With r²SCAN+rVV10, we obtain for CsCaBi (P6_3/mmc, #194) an energy of formation of -0.7 eV/atom.
With r2SCAN meta-GGA, we obtain for Na2AgCoF6 (P2_1/c, #14) an energy of formation of -2.3 eV/atom.
Calculations on RhPd3Zn4 (Im-3m, #229) with r2SCAN meta-GGA yield an energy of formation of -0.6 eV/atom.
With r2SCAN meta-GGA, we obtain for Rb2W3Mo3S6 (P-6, #174) an energy of formation of -0.8 eV/atom.
Calculations on lithium nickel oxide (I4_1/amd, #141) with r²SCAN+U+rVV10 yield an energy of formation of -1.5 eV/atom. When LiNiO2 (R-3m) is measured, the formation enthalpy is -1.537 eV/atom (powder, 298 K, high-temperature oxide melt drop solution calorimetry).
With r²SCAN+U, we obtain for Fe3Cr7O16 (P1, #1) an energy of formation of -2.1 eV/atom.
With r²SCAN+U, we obtain for Li2Co3O5 (P-1, #2) an energy of formation of -1.5 eV/atom.
With r2SCAN meta-GGA, we obtain for VCrSb4 (P4/nbm) an energy of formation of 0.0 eV/atom.
With r2SCAN meta-GGA, we obtain for Li2OsO4 (P-42_1m, #113) an energy of formation of -1.6 eV/atom.
Calculations on Li2MnN2H2 (Ima2, #46) with r²SCAN+rVV10 yield an energy of formation of -0.6 eV/atom.
With r2SCAN meta-GGA, we obtain for CsBaAl2Si2 (P-3m1, #164) an energy of formation of -0.3 eV/atom.
Calculations on CrTiO4 (Pmn2_1, #31) with r²SCAN+U yield an energy of formation of -2.7 eV/atom.
With r²SCAN+rVV10, we obtain for KCo2ScS4 (P-3m1) an energy of formation of -1.2 eV/atom.
Calculations on ThCr2Si2-type BaZn2As2 with HSEsol yield an energy of formation of -0.8 eV/atom.
Calculations on Li2EuSiSe4 (I-42m) with r2SCAN meta-GGA yield an energy of formation of -1.4 eV/atom.
Calculations on BePO3F (P222_1, #17) with r²SCAN+rVV10 yield an energy of formation of -2.8 eV/atom.
With r²SCAN+rVV10, we obtain for MgV4O6 (C2/m, #12) an energy of formation of -2.6 eV/atom.
Calculations on Tm4MgS7 (Cm, #8) with r2SCAN meta-GGA yield an energy of formation of -2.3 eV/atom.
Calculations on CsCl-type TiRu with r2SCAN meta-GGA yield an energy of formation of -0.8 eV/atom. Experimentally, TiRu (Pm-3m) has a formation enthalpy of -154 kJ/mol, or -0.798 eV per atom (by calorimetry).
With r2SCAN meta-GGA, we obtain for Ra2PaTiO6 (Fm-3m, #225) an energy of formation of -3.4 eV/atom.
Calculations on CaPtPb (Pnma, #62) with r2SCAN meta-GGA yield an energy of formation of -0.8 eV/atom.
With r2SCAN meta-GGA, we obtain for Hf6Ni14Si9 (Fm-3m, #225) an energy of formation of -0.7 eV/atom.
Calculations on CoB2O4 (Pc) with r²SCAN+U yield an energy of formation of -2.3 eV/atom.
With r²SCAN+U, we obtain for U3O8 (Ama2) an energy of formation of -3.4 eV/atom. Experimentally, U3O8 (Amm2) has a formation enthalpy of -3600 kJ/mol (298 K).